Al3PSb2 (No. 119) | PBEsol | volume: 26 Å³ per atom
Cu3Au-type NbIr3 | r²SCAN | volume: 15 Å³ per atom; vs expt.: volume = 14.75 Å³/atom (diffraction)
rock-salt niobium monocarbide | PBE | volume: 11 Å³ per atom; vs expt.: volume = 11.16 Å³/atom (diffraction)
LiPd (P-6m2) | PBE | volume: 14 Å³ per atom; vs expt.: volume = 13.85 Å³/atom (diffraction)
gold (No. 225), at 3 GPa | PET-OMAD-S (machine-learned potential) | volume: 17 Å³ per atom; vs expt.: Au (Fm-3m) at ambient pressure: volume = 16.96 Å³/atom (diffraction)
SrAl2Si2 (No. 164) | PBEsol | volume: 22 Å³ per atom
LuNi2B2C (I4/mmm) | PBEsol | volume: 10 Å³ per atom
Ru3Pt (No. 187) | LDA | volume: 14 Å³ per atom